{"formula": "monoclinic In2PAs", "sg": "Cc", "case": "neutral antisite As on the P sublattice (site 2 of 2), 32-atom host supercell", "xc": "DFT (LDA)", "theoretical gap between filled and empty levels [eV]": 0.000}
{"formula": "monoclinic InCo6Fe5", "sg": "C2/m", "xc": "PBEsol+DMFT", "theoretical band gap [eV]": 0.00}
{"formula": "monoclinic In7P2As3Sb2", "sg": "Cm", "case": "Fe-on-In substitution (site 1 of 7), substitution level 1/21", "xc": "DFT-r2SCAN", "lattice constant a [Å]": 7.521, "lattice constant b [Å]": 4.337, "lattice constant c [Å]": 25.15, "mean distance from the doped site to its 4 nearest neighbours [Å]": 2.539, "change in volume per atom [%]": -1.320}
{"formula": "tetragonal In4AgAu", "sg": "P4/mmm", "xc": "PET-MAD-S 1.6 (machine-learned potential)", "bulk modulus [GPa]": 56}
{"formula": "orthorhombic WMnGa2O8", "sg": "Cmmm", "case": "(100) surface, film 9.5 angstroms in thickness", "xc": "r²SCAN+rVV10", "largest spin moment on one atom [μB]": 3.504}
{"formula": "orthorhombic WVTaSi6", "sg": "Fmm2", "case": "(010) surface, film 15.8 angstroms in thickness", "xc": "WC", "remark": "doubtful: it includes the strain energy of another functional's geometry", "surface energy [J/m2]": 2.38}
{"formula": "tetragonal AuPt2Fe", "sg": "P4/mmm", "xc": "DFT (LDA)", "density of states within about 0.2 eV of the Fermi level [states/eV per atom]": 0.730, "mean Fermi velocity [10⁵ m/s]": 4.908, "spin polarisation near the Fermi level [%]": -24.45, "largest spin moment on one atom [μB]": 2.813}
{"formula": "B20 iron monosilicide", "case": "(001) surface, film 8.8 angstroms in thickness", "xc": "r²SCAN+rVV10", "work function [eV]": 4.47}
{"formula": "rhombohedral Al4CuNi2", "sg": "R-3m", "xc": "DFT-PBEsol", "formation energy [eV/atom]": -0.48}
{"formula": "fcc zirconium", "case": "neutral monovacancy, 27-atom host supercell", "xc": "DFT-r2SCAN", "density of states within about 0.4 eV of the Fermi level [states/eV per atom]": 1.359}
{"formula": "trigonal NiZn3Mg4O8", "sg": "P3m1", "xc": "AM05+U", "magnetic moment [μB/atom]": 0.12}
{"formula": "orthorhombic Al3GaP4", "sg": "Pmm2", "case": "-0.75% in-plane biaxial strain, (100)-oriented (pseudocubic {110})", "xc": "DFT-HSE06", "theoretical widest gap near the Fermi level [eV]": 2.195, "theoretical gap between filled and empty levels [eV]": 2.195}
{"formula": "monoclinic HfCu2Tl2Se4", "sg": "C2/m", "xc": "PET-OMAD-S (machine-learned potential)", "shear modulus (Hill average) [GPa]": 21.07, "Young's modulus (Hill average) [GPa]": 54.58, "Poisson's ratio (Hill average)": 0.295, "longitudinal speed of sound in a polycrystal [km/s]": 2.912, "transverse speed of sound in a polycrystal [km/s]": 1.570, "elastic Debye temperature [K]": 185.5}
{"formula": "monoclinic CuLaCaTe3", "sg": "P21/m", "case": "(110) surface, film 7.7 angstroms in thickness", "xc": "DFT-HSE06", "theoretical smallest direct gap [eV]": 1.983}
{"formula": "monoclinic Ge5Si9C2", "sg": "Cm", "case": "Ga-on-Si substitution (site 6 of 9), substitution level 1/27", "xc": "DFT (LDA)", "remark": "doubtful: it includes the strain energy of another functional's geometry", "substitution energy [eV]": 0.55}
{"formula": "tetragonal In3CuAg12", "sg": "P4/mmm", "case": "neutral vacancy on the Ag sublattice (site 1 of 5), 32-atom host supercell", "xc": "DFT-r2SCAN", "density of states within about 0.4 eV of the Fermi level [states/eV per atom]": 0.306}
{"formula": "Fe3Pt2Pd", "sg": "P2/m", "case": "(001) surface, 19.6 Å film", "xc": "PBEsol+DMFT", "theoretical band gap [eV]": 0.00}
{"formula": "orthorhombic Mo3TaCN", "sg": "Imm2", "case": "(100) surface, film 4.3 angstroms in thickness", "xc": "DFT-PBEsol", "work function [eV]": 4.11}
{"formula": "D019 GaFe3", "case": "Sc-on-Ga substitution, substitution level 1/6", "xc": "DFT-HSE06", "density of states within about 0.4 eV of the Fermi level [states/eV per atom]": 0.360, "spin polarisation near the Fermi level [%]": -30.75, "net spin moment of the cell [μB]": 51.42, "largest spin moment on one atom [μB]": 3.096}
{"formula": "gadolinium chromate(V)", "case": "(110) thin film, thickness ≈ 10 Å, Se substituted for the outermost O", "xc": "DFT-PBEsol", "work function [eV]": 5.05}
{"formula": "MgCdS2", "sg": "Cm", "case": "(010) surface, 4.1 Å film", "xc": "DFT-r2SCAN", "theoretical smallest direct gap [eV]": 3.264}
{"formula": "Pt2AgZn2", "case": "(100) film, about 7 Å thick (on the ordered crystal's own axes), with Rh for the outermost Pt", "xc": "DFT-PBEsol", "density of states within about 0.2 eV of the Fermi level [states/eV per atom]": 0.804}
{"formula": "tetragonal ZrCo2Si2", "sg": "I4/mmm", "xc": "DFT-HSE06", "density of states within about 0.4 eV of the Fermi level [states/eV per atom]": 0.299, "shear modulus (Hill average) [GPa]": 136.8, "Young's modulus (Hill average) [GPa]": 336.2, "elastic constant C11 [GPa]": 371.1, "elastic constant C12 [GPa]": 125.2, "elastic constant C13 [GPa]": 122.9}
{"formula": "Na2HSI", "sg": "P21/m", "xc": "DFT-HSE06", "theoretical widest gap near the Fermi level [eV]": 4.539, "theoretical gap between filled and empty levels [eV]": 4.539}
{"formula": "monoclinic Zn5CuHf6", "sg": "C2/m", "case": "Ga-on-Zn substitution (site 1 of 3), substitution level 1/10", "xc": "mBEEF", "remark": "doubtful: it includes the strain energy of another functional's geometry", "substitution energy [eV]": -0.66}
{"formula": "monoclinic Al6NiCoTa4", "sg": "P2/m", "xc": "DFT-PBEsol", "density of states within about 0.4 eV of the Fermi level [states/eV per atom]": 0.691, "energy of mixing from Ta2NiAl3 and Ta2CoAl3 in the R-3m structure [meV/atom]": 1.593}
{"formula": "trigonal Zn2MgN2", "sg": "P-3m1", "case": "(10-11) surface, film 12.8 angstroms in thickness", "xc": "PBEsol+U", "ionization potential [eV]": 4.08}
{"formula": "Ti2CoCu", "sg": "Fm-3m", "case": "(110) surface, 8.4 Å film", "xc": "EAM (force field)", "surface energy [J/m2]": 1.65}
{"formula": "MgCd2S3", "sg": "Cm", "case": "neutral S vacancy (site 1 of 6), 36-atom cell", "xc": "LAK", "theoretical widest gap near the Fermi level [eV]": 2.354, "theoretical gap between filled and empty levels [eV]": 2.354}
{"formula": "hexagonal Sn3InAu2", "sg": "P-6m2", "case": "Sb-on-Sn substitution (site 4 of 4), substitution level 1/18", "xc": "DFT-r2SCAN", "remark": "doubtful", "substitution energy [eV]": 0.19}
{"formula": "trigonal Ga4PAs3", "sg": "P3m1", "expt.": "Ga4PAs3 (alloy, F-43m): band gap 1.72 eV (film, photoluminescence)", "xc": "vdW-DF-C09", "theoretical widest gap near the Fermi level [eV]": 0.622, "theoretical gap between filled and empty levels [eV]": 0.622}
{"formula": "rhombohedral Al2InB2As5", "sg": "R3m", "case": "(11-20) surface, film 7.6 angstroms in thickness", "xc": "DFT-PBEsol", "ionization potential [eV]": 5.12}